Experiment gives the (110) surface of GaP (F-43m) a surface energy of 1.9 J/m² (zinc-blende, (110) face). We ran GGA-PBE on the 3C-GaP(110) surface (13.5 Å film) (remark: doubtful: it includes the strain energy of another functional's geometry) and found that its E_surf is 0.75 J/m2.
Experiment gives GeSe (Pnma) a smallest direct gap of 1.52 eV (nanostructure, 4 layers, diffuse reflectance). When a sheet of α-GeSe in Pnma (1 layer) is calculated with HSE06@PBE, the computed lowest direct band-gap energy E_dir is 1.671 eV.
We ran BLYP on the (001) surface of theta-Al2O3 in C2/m (16.5 Å film) and found that its IP is 6.37 eV.
When Al3GaN4 in P-43m is calculated with GGA-PBEsol, the frequency of the highest optical mode at Γ in the computed cell is 702.6 cm-1 and the mixing energy relative to GaN and AlN in the F-43m structure is 0.704 meV per atom.
We ran r²SCAN on a sheet of WSeTe and found that its lattice parameter along the a axis is 3.433 Å, its length of lattice vector b is 5.923 Å and its distance between the outermost atomic planes is 3.751 Å.
We ran GGA-PBE on the LiLaVO4(100) surface in P4/nmm (7.6 Å film) (remark: doubtful: differences from other cells or methods may come from unequal k-meshes, smearings or other settings) and found that its spin polarisation in the vicinity of the Fermi level is 97.42 %.
In the lab, ZnS (P63mc) shows a band gap of 3.84 eV (6H). When 6H-ZnS is calculated with HSE06@PBE, the computed widest DOS gap near the Fermi level EF is 3.446 eV and the computed electronic gap between occupied and empty levels is 3.446 eV.
When TeSe in P4/mmm is calculated with GGA-PBE, the N(E) within ~0.4 eV of EF is 0.589 states/eV per atom.
We ran GGA-PBE on substitutional Cl on the Se site in Li4BaSe2I2 in P4/mmm (12.5% Cl) and found that its lattice parameter along the a axis is 4.819 Å, its c-axis length is 11.80 Å, its average nearest-neighbor distance at the 4-coordinate dopant site is 2.604 Å and its change in average atomic volume is -0.709 %.
We ran PET-OMAD-S+D3(BJ) (machine-learned potential) on CdMgZn2Se2Te2 in Cmm2 and found that its modulus of rigidity (Hill average) is 17.49 GPa, its Young's modulus E in the Hill approximation is 47.21 GPa, its frequency of the highest optical mode at Γ in the computed cell is 296.8 cm-1, its mixing energy relative to CdZn3Se2Te2 and CdMg3Se2Te2 in the Cmm2 structure is 5.447 meV per atom, its VRH Poisson's ratio is 0.350 and its polycrystalline longitudinal elastic wave velocity vl is 3.779 km/s.
We ran HSE06+D4 on the Hg4ZnS5(11-20) surface in R3m (4.2 Å film) and found that its IP is 6.29 eV.
We ran PET-MAD-S 1.6 (machine-learned potential) on YSc2GaAlN5 in Cm and found that its bulk modulus B is 185 GPa.
We ran GGA-PBEsol on the CrTiHfN3(110) surface in I4mm (4.3 Å film) and found that its N(E) within ~0.2 eV of EF is 0.391 states/eV per atom, its spin polarisation in the vicinity of the Fermi level is -12.94 % and its maximum local spin moment is 1.447 μ_B.
We ran WC on Al4Sb3P in P-43m and found that its atomic volume is 27.2 Å^3/atom.
When the (11-20) surface of CoCu2 in P-3m1 (6.2 Å film) is calculated with GGA-PBEsol, the net magnetization is 0.56 μ_B/atom.
We ran SevenNet-0 (machine-learned potential) on a neutral Cr vacancy in rhombohedral CrCl3 (32-atom cell, Cr-rich) (remark: doubtful: it includes the strain energy of another functional's geometry) and found that its E_f is 4.60 eV.
When a two-dimensional structure of ZrSn3S8 in P2/m (1 layer) is calculated with r2SCAN+D3(BJ), the computed Eg is 1.13 eV.
When the RuAl2(100) surface in I4/mmm (9.4 Å film) is calculated with GGA-PBE (remark: doubtful: it includes the strain energy of another functional's geometry), the E_surf is 2.48 J/m2.
We ran r²SCAN on substitutional B on the N site (next to 6 Ti) in TiZrCN in R3m (25% B) and found that its lattice parameter along the a axis is 3.201 Å, its c-axis length is 31.20 Å, its average nearest-neighbor distance at the 6-coordinate dopant site is 2.262 Å and its change in average atomic volume is 2.298 %.
Experiment gives AgInTe2 (I-42d) a bulk modulus of 34.01 GPa (powder). We ran MACE-MPA-0 (machine-learned potential) on AgInTe2 in P-4m2 and found that its bulk modulus B is 35 GPa.
We ran revPBE on the Ge3Si(11-20) surface in P3m1 (8.0 Å film, hydrogen-capped) and found that its computed Eg is 1.59 eV.
We ran GGA-PBEsol on WCrP2 in P3m1 and found that its N(E) within ~0.4 eV of EF is 0.563 states/eV per atom.
We ran GGA-PBE on substitutional S on the P site (next to 1 P) in CuPt-ordered InGaP2 (1 in 14) (remark: doubtful: it includes the strain energy of another functional's geometry) and found that its substitution energy E_sub is 0.25 eV.
When substitutional Co on the Li site in LiNO3 in R-3c (1 in 8) is calculated with GGA-PBEsol, the net spin magnetization integrated over the cell is 2 μ_B and the maximum local spin moment is 1.966 μ_B.